{"compound": "orthorhombic Ti₂N₂O", "space_group": "Cmc2₁", "method": "GW (G₀W₀@PBE)", "calculated Eg^dir [eV]": 3.480}
{"compound": "monoclinic NbTi₄N₅", "space_group": "C2/m", "system": "(010) plane strained biaxially by -1%", "method": "DFT-r2SCAN", "calculated VBM–CBM gap [eV]": 0.00}
{"compound": "GeSi2N4", "space_group": "P21/m", "method": "PET-MAD-S 1.6 (machine-learned potential)", "V/N [Å³/atom]": 11.0}
{"compound": "WMoS2Se2", "space_group": "P-6m2", "system": "+3% biaxial strain in the (0001) plane", "method": "optB88-vdW", "remark": "doubtful: the gap is so narrow that the bands may be crossed or inverted", "calculated Eg^dir [eV]": 0.357, "lab value": "WMoS2Se2 (alloy, P63/mmc): optical gap 1.74 eV (nanostructure, UV-Vis absorbance)"}
{"compound": "GaAl2Sb3", "space_group": "Cc", "method": "DFT (LDA)", "remark": "doubtful: it includes the strain energy of another functional's geometry", "formation energy per atom [eV atom⁻¹]": -0.14}
{"compound": "rhombohedral Zn₆AgAu", "space_group": "R3̄m", "system": "at 5 GPa", "method": "DFT-PBE", "a-axis length [angstrom]": 4.374, "c lattice constant [angstrom]": 21.50, "volumetric mass density [g cm⁻³]": 9.749, "average nearest-neighbor distance [angstrom]": 2.667, "min. Zn–1NN distance [angstrom]": 2.656, "longest Zn bond length in the first coordination shell [angstrom]": 3.121}
{"compound": "orthorhombic Sn₂MgO₅", "space_group": "Cmcm", "system": "under uniaxial strain of +1% in the [010] direction", "method": "DFT-PBEsol", "electron effective mass [m_0]": 0.27}
{"compound": "blue gold (In₂Au)", "method": "DFT-PBEsol", "DOS within ~0.2 eV of EF [states/eV per atom]": 0.346, "mean Fermi velocity ⟨vF⟩ [10⁵ m/s]": 11.42, "Voigt–Reuss–Hill shear modulus [GPa]": 22.21, "VRH Young's modulus [GPa]": 60.35, "elastic modulus C11 [GPa]": 95.78, "elastic modulus C12 [GPa]": 58.66}